Simulation summary

Within PET-OMat-S (machine-learned potential), AgHgSI in No. 51 is found to have a V/N of 30.9 Å³ per atom. In experiments on it, the volume is 29.06 Å³/atom (diffraction).

Ta8Ru in No. 139 was studied in PBEsol, where its V/N equals 17.1 Å³ per atom.

Within PBEsol, Nb2IrAl3 in No. 194 is found to have a V/N of 15.3 Å³ per atom.

SnNi2SeS2 in C2/m was studied in PBEsol, where its V/N equals 17.0 Å³ per atom.